Simulation summary

According to r²SCAN, ZrRhP (Pnma) has a volume per atom of 15.3 A^3/atom. At the r²SCAN level, V₃S₅ (P1) shows a volume per atom of 17.0 A^3/atom. At the r²SCAN level, CaGa₄O₇ (C2/c) shows a volume per atom of 13.5 A^3/atom. Measurements on CaGa4O7 (C2/c) find a volume of 13.36 Å³/atom (diffraction). According to r²SCAN+U, a disordered solid solution of LaV₀.₅Cr₀.₅O₃ (P2₁/c) has a volume per atom of 12.0 A^3/atom.